crystal & symmetry & system & method & remark & result & experiment \\
\hline
orthorhombic magnesium oxide & Ibam & Cl atom occupying an O lattice site (Cl_{O}) (site 2 of 3), 1 in 24 & HSE06 & - & theoretical largest gap near EF 4.402 eV; theoretical HOMO-LUMO energy gap ΔEHL 0.000 eV & undoped MgO (NaCl type, Fm-3m): band gap 8.0 eV \\
InNbO4 & P2/c & Cd substituting for In, 1 in 4 & HSE06 & - & theoretical largest gap near EF 4.249 eV; theoretical HOMO-LUMO energy gap ΔEHL 0.000 eV; total magnetic moment per cell 1 μB; maximum site-projected spin moment 0.191 μB & - \\
In4GaP4As & I-4m2 & - & GW (G₀W₀@PBEsol) & - & theoretical largest gap near EF 0.977 eV; theoretical HOMO-LUMO energy gap ΔEHL 0.977 eV & - \\
monoclinic SnMn4O8 & C2/m & - & HSE06 & not the ground state & theoretical largest gap near EF 2.904 eV; theoretical HOMO-LUMO energy gap ΔEHL 2.904 eV; maximum site-projected spin moment 3.521 μB & - \\
ordered MoS0.5Se0.5Te & - & two-dimensional structure & HSE06 & - & theoretical largest gap near EF 1.782 eV; theoretical HOMO-LUMO energy gap ΔEHL 1.782 eV & - \\
rhombohedral bismuth selenide & R-3c & neutral O interstitial (O_{i}), 30-atom cell & r²SCANh & - & theoretical largest gap near EF 1.185 eV; theoretical HOMO-LUMO energy gap ΔEHL 1.185 eV & undoped Bi2Se3 (R-3m): band gap 0.3 eV (298 K) \\
In2AlP3 & P21 & - & SCAN0 & - & theoretical largest gap near EF 3.036 eV; theoretical HOMO-LUMO energy gap ΔEHL 3.036 eV & - \\
trigonal CuBaO6I & P312 & - & PBEsol & - & theoretical largest gap near EF 0.376 eV; theoretical HOMO-LUMO energy gap ΔEHL 0.376 eV & - \\
trigonal ordered AlAs0.75Sb0.25 & P3m1 & neutral Al antisite on the As site (Al_{As}) (site 4 of 6), 64-atom cell & mBEEF & doubtful & theoretical largest gap near EF 0.829 eV & - \\
cotunnite hafnium oxide & Pnma & Ag atom occupying a Hf lattice site (Ag_{Hf}), 1 in 8 & HSEsol & - & theoretical largest gap near EF 3.371 eV; theoretical HOMO-LUMO energy gap ΔEHL 1.500 eV; total magnetic moment per cell 1 μB; maximum site-projected spin moment 0.298 μB & undoped HfO2 (phase not stated): band gap 6.0 eV \\
tetragonal BiMnNa & P4/nmm & Sn atom occupying a Bi lattice site (Sn_{Bi}), 1 in 8 & HSE06 & - & theoretical largest gap near EF 0.708 eV; theoretical HOMO-LUMO energy gap ΔEHL 0.000 eV & - \\
TlSe-type In0.5Ga0.5Te & - & - & r²SCANh & - & theoretical largest gap near EF 0.434 eV; theoretical HOMO-LUMO energy gap ΔEHL 0.434 eV & - \\
rhombohedral potassium niobate & R3m & vanadium atom occupying a Nb lattice site, 25% V & HSE06 & - & theoretical largest gap near EF 3.834 eV; theoretical HOMO-LUMO energy gap ΔEHL 3.834 eV & - \\
cubic U3BaK4O12 & Im-3m & Nb atom occupying a U lattice site (Nb_{U}), 1 in 6 & PBEsol & - & theoretical largest gap near EF 1.726 eV; theoretical HOMO-LUMO energy gap ΔEHL 0.000 eV & - \\
orthorhombic lanthanum tantalate & - & Nb atom occupying a La lattice site (Nb_{La}), 1 in 4 & B3PW91 & - & theoretical largest gap near EF 3.671 eV; theoretical HOMO-LUMO energy gap ΔEHL 0.000 eV; total magnetic moment per cell 1.999 μB; maximum site-projected spin moment 1.019 μB & - \\
InAlSb2 & R3m & - & HSE06 & - & theoretical largest gap near EF 1.058 eV; theoretical HOMO-LUMO energy gap ΔEHL 1.058 eV & - \\
orthorhombic AgNCO & Cmcm & - & r²SCAN+D3(BJ)-ATM & - & theoretical largest gap near EF 2.372 eV; theoretical HOMO-LUMO energy gap ΔEHL 2.372 eV & optical gap 4.0 eV (optical) \\
triclinic GaPO2S2 & P1 & neutral Cu interstitial (Cu_{i}), 36-atom cell & LDA & doubtful & theoretical largest gap near EF 1.109 eV & - \\
Rb2CaNiF6 & Fm-3m & Ga substituting for Ni, 1 in 4 & r2SCAN & - & theoretical largest gap near EF 2.477 eV; theoretical HOMO-LUMO energy gap ΔEHL 0.000 eV & - \\
rhombohedral In2MgGeO6 & R3 & neutral vacancy on the Mg sublattice (V_{Mg}), 40-atom cell & CAM-B3LYP & - & theoretical largest gap near EF 2.833 eV; theoretical HOMO-LUMO energy gap ΔEHL 2.032 eV; total magnetic moment per cell 2 μB; maximum site-projected spin moment 0.490 μB & - \\
chalcopyrite silver indium sulfide & - & Ti atom occupying an In lattice site (Ti_{In}), 1 in 10 & PBEsol & doubtful: the moment doesn't fit the electron count, so bands are partly filled on this k-mesh & theoretical largest gap near EF 0.522 eV; theoretical HOMO-LUMO energy gap ΔEHL 0.000 eV & undoped AgInS2 (chalcopyrite, I-42d): band gap 1.9 eV \\
orthorhombic Zn2BaSi2O7 & Cmcm & Hg atom occupying a Zn lattice site (Hg_{Zn}), 12.5% Hg & HSE06 & - & theoretical largest gap near EF 4.591 eV; theoretical HOMO-LUMO energy gap ΔEHL 4.591 eV & - \\
orthorhombic LaBaNO & Pmc2_1 & neutral F interstitial (F_{i}), 32-atom cell & HSE06 & doubtful: the run may have ended in a false, metastable or unconverged electronic or spin state & theoretical largest gap near EF 2.233 eV; theoretical HOMO-LUMO energy gap ΔEHL 0.000 eV; total magnetic moment per cell 0.500 μB; maximum site-projected spin moment 0.154 μB & - \\
MgCd4Te5 & R3m & S substituting for Te (site 5 of 5), 1 in 20 & HSE06 & - & theoretical largest gap near EF 1.601 eV; theoretical HOMO-LUMO energy gap ΔEHL 1.601 eV & - \\
alpha-strontium cyanamide & - & - & PBEsol & - & theoretical largest gap near EF 3.590 eV; theoretical HOMO-LUMO energy gap ΔEHL 3.590 eV & - \\
monoclinic Zn2Hg3CdS6 & Cm & neutral vacancy on the Hg sublattice (V_{Hg}) (site 1 of 3), 36-atom cell & PBEsol & - & theoretical largest gap near EF 0.331 eV; theoretical HOMO-LUMO energy gap ΔEHL 0.000 eV & - \\
rhombohedral SnLa2SrO6 & R-3 & K atom occupying a Sr lattice site (K_{Sr}), 1 in 4 & HSE06 & - & theoretical largest gap near EF 5.337 eV; theoretical HOMO-LUMO energy gap ΔEHL 0.000 eV & - \\
triclinic K2HZnSbS4 & P-1 & - & HSE06 & - & theoretical largest gap near EF 3.757 eV; theoretical HOMO-LUMO energy gap ΔEHL 3.757 eV & - \\
Ag3NO3Se & R3c & P substituting for N, 1 in 4 & AK13 & - & theoretical largest gap near EF 1.413 eV; theoretical HOMO-LUMO energy gap ΔEHL 1.413 eV & - \\
alpha-manganese molybdate & - & Ga atom occupying a Mn lattice site (Ga_{Mn}) (site 2 of 2), 1 in 4 & M11 & not the ground state; doubtful & theoretical largest gap near EF 5.499 eV; theoretical HOMO-LUMO energy gap ΔEHL 5.499 eV; total magnetic moment per cell 14 μB; maximum site-projected spin moment 4.749 μB & - \\
orthorhombic AuLaS2 & Pnnm & Te atom occupying a S lattice site (Te_{S}), 1 in 16 & r2SCAN & - & theoretical largest gap near EF 1.596 eV; theoretical HOMO-LUMO energy gap ΔEHL 1.596 eV & - \\
Sr5Ca3Si4 & Pm & Sn substituting for Si (site 4 of 4), 1 in 8 & HSE06 & - & theoretical largest gap near EF 0.803 eV; theoretical HOMO-LUMO energy gap ΔEHL 0.803 eV & - \\